DFT results

## CuAgZnSiSTe3 (P1), -0.8% biaxial strain in the (001) plane
MACE-MPA-0 (machine-learned potential) results
lowest optical phonon frequency at Γ (imaginary shown as negative): 45.21 cm⁻¹

## ordered Sn0.25Si0.75S2 (P-4)
r²SCAN results
orientation-averaged phonon thermal conductivity at 300 K: 5.523 W/m-K
lattice thermal conductivity perpendicular to the c axis at 300 K: 5.685 W/m-K
phonon thermal conductivity along the c-axis at 300 K: 5.200 W/m-K
isotropic average of the lattice thermal conductivity tensor at 300 K in the absence of isotopic disorder: 5.611 W/m-K

## ordered In1.5Al0.5O3 (P-6m2), uniaxially strained by +0.8% along [11-20]
evGW0@r²SCAN results
calculated band gap: 2.90 eV

## tetragonal ZnP2, uniaxially strained by -2.25% along [001]
PET-OMat-S (machine-learned potential) results
atomic volume: 20.0 Å³/atom
experiment: unstrained ZnP2 (P43212): volume = 19.82 Å³/atom (diffraction)

## MoPtTe4 (P-3m1)
r²SCAN+rVV10 results
density: 8.381 g cm⁻³
average nearest-neighbor distance ⟨dNN⟩: 2.740 Å
a-axis lattice constant: 3.998 Å
cell parameter along the c axis: 11.47 Å
avg. NN distance at the Mo site (6 neighbors): 2.794 Å

## Ga2AlNP2 (I-4m2), under uniaxial strain of +3% in the [001] direction, other dimensions fixed
GGA-PBEsol results
strain energy Es: 7.142 meV per atom
σ (uniaxial, tension positive): 4.530 GPa

## Ti2WNi (Fm-3m), +1.5% uniaxial strain along [001]
DFT-LDA results
density of states within about 0.2 eV of the Fermi energy: 0.487 states/eV per atom
avg. Fermi velocity vF: 3.166 10⁵ m/s
strain energy Es: 2.150 meV per atom
σ (uniaxial, tension positive): 3.343 GPa

## SrCaZnBiAs (Cmc21)
PET-OMat-S (machine-learned potential) results
isotropic aggregate VS: 2.130 km/s
elastic Debye temperature θD: 229.6 K

## Sn3Pt2S8Se2 (P3m1), uniaxially strained by -0.5% along [11-20]
r²SCAN+rVV10+SOC results
strain energy Es: 0.232 meV per atom
σ (uniaxial, tension positive): -0.683 GPa

## Pb3CdTe4 (P4/mmm)
mBEEF results
enthalpy of formation: -0.38 eV/atom

## La3PSeS (C2)
PET-OMAD-S (machine-learned potential) results
highest Gamma-point phonon wavenumber of the calculated cell: 257.7 cm⁻¹
ΔH_mix relative to La3PSe2 (Immm) and La3PS2 (Immm): 0.840 meV per atom

## ordered Cd0.4Zn0.6S0.4Se0.6 (Imm2), +0.5% biaxial strain parallel to (001)
GGA-PBEsol results
lowest optical phonon frequency at Γ (imaginary shown as negative): 34.89 cm⁻¹